Task: estimate the r2SCAN+U result for InAlVF₆ (P312, no. 149).
Answer: effective density of valence states at 300 K 1.4e+21 per cm³, distance to the next valence band of its spin 0.00 eV and distance to the valence top of the other spin 2.02 eV

Q: What does r2SCAN meta-GGA give for Ba2Sr2Ca15 (R-3m)?
A: The nearest neighbours (Ca–Ca) is 3.73 Å, the nearest neighbours (Sr–Sr) is 3.85 Å and the nearest neighbours (Ba–Sr) is 4.55 Å.

Q: What does r2SCAN meta-GGA give for LaFe₂AsN (Cmcm, no. 63)?
A: The field gradient Vzz (As) is -5.06 ×10²¹ V/m², the field gradient's asymmetry (As) is 0.65, the quadrupole coupling size (As) is 38.1 MHz, the highest NQR line (As) is 20.3 MHz, the field gradient Vzz (N) is -0.58 ×10²¹ V/m² and the field gradient's asymmetry (N) is 0.52.

Q: What does r2SCAN meta-GGA give for Y2RuAu (Fm-3m) (remark: metallic, and in good metals electrons carry most of the heat)?
A: The bulk over shear modulus is 3.07, the longitudinal sound speed is 4.08 km/s, the transverse sound speed is 1.95 km/s, the mean sound speed is 2.19 km/s, the Debye temperature is 235 K and the minimum lattice thermal conductivity is 0.58 W/(m K).

Task: estimate the r2SCAN+U result for BaMn(PO₄)F₂ (P2₁/c, no. 14).
Answer: distance to the next valence band of its spin 0.00 eV

Q: What does r2SCAN shifted to the HSE06 gap give for Cs2PuO3 (Cmc21)?
A: The onset of direct absorption at 1 per μm is 3.31 eV, the calculated onset above band gap is 0.16 eV, the onset of direct absorption at 10 per μm is 4.65 eV, the direct absorption at 589 nm is 0.00 per μm and the efficiency of an ideal solar cell 0.5 μm thick by direct absorption is 1.5 %.

Task: estimate the r2SCAN meta-GGA result for La2InN (Cmcm).
Answer: interband ε2 (3 eV) 7.7 and interband ε2 (5 eV) 7.6

Q: What does r2SCAN meta-GGA give for Co₄RhS₈ (C2/m, no. 12)?
A: The elastic constant (C46) is -1.3 GPa.

Task: estimate the r2SCAN meta-GGA result for BaMg₃Ga₂ (C2/m, no. 12).
Answer: colour CIELAB (L*) 80, colour CIELAB (a*) 2, colour CIELAB (b*) -3 and colour CIELAB (C*) 3

Task: estimate the r2SCAN meta-GGA result for Fe4Pd5Pt2 (C2/m).
Answer: mean Bader charge (Fe) 0.74 e, mean Bader charge (Pd) -0.33 e and mean Bader charge (Pt) -0.66 e

Task: estimate the r2SCAN shifted to the HSE06 gap + SOC result for Na₂U₂SiO₈F₂ (I4₁/amd, no. 141).
Answer: refractive index at long wavelengths 1.73, electronic permittivity 2.99, refractive index at 589 nm 1.76, birefringence at long wavelengths 0.107, birefringence at 589 nm 0.113 and Abbe number 30

Task: estimate the r2SCAN meta-GGA result for HfTa₃C₂ (P3̄m1, no. 164).
Answer: quadrupole coupling size (Ta) 455 MHz and highest NQR line (Ta) 97.6 MHz

Q: What does r2SCAN+rVV10 give for Cs₃NdTm₂Se₆ (C2/m, no. 12)?
A: The electron density of states mass is 1.2 m_e, the effective density of conduction states at 300 K is 3.2e+19 per cm³, the distance to the next conduction band is 0.50 eV, the hole mass is 0.78 m_e, the hole density of states mass is 1.5 m_e and the effective density of valence states at 300 K is 4.4e+19 per cm³.

Task: estimate the r2SCAN meta-GGA result for ordered AgIn₀.₅Al₀.₅ (C2/m, no. 12).
Answer: interband ε2 (0.5 eV) 83, interband ε2 (0.75 eV) 59, interband ε2 (1 eV) 40, interband ε2 (1.25 eV) 25, interband ε2 (1.5 eV) 17 and interband ε2 (2 eV) 17

Task: estimate the r2SCAN+rVV10 result for C₂H₄CdN₈O₂ (P1̄, no. 2).
Answer: volume 10.0 Å³ per atom
As measured, it has a volume of 10.34 Å³/atom (153 K, diffraction).

Q: What does r2SCAN meta-GGA give for Ca4ZrNb3N8 (R-3m)?
A: The elastic constant (C11) is 406 GPa, the elastic constant (C12) is 94.9 GPa, the elastic constant (C13) is 97.6 GPa, the elastic constant (C33) is 384 GPa, the elastic constant (C44) is 138 GPa and the elastic constant (C14) is -14.6 GPa.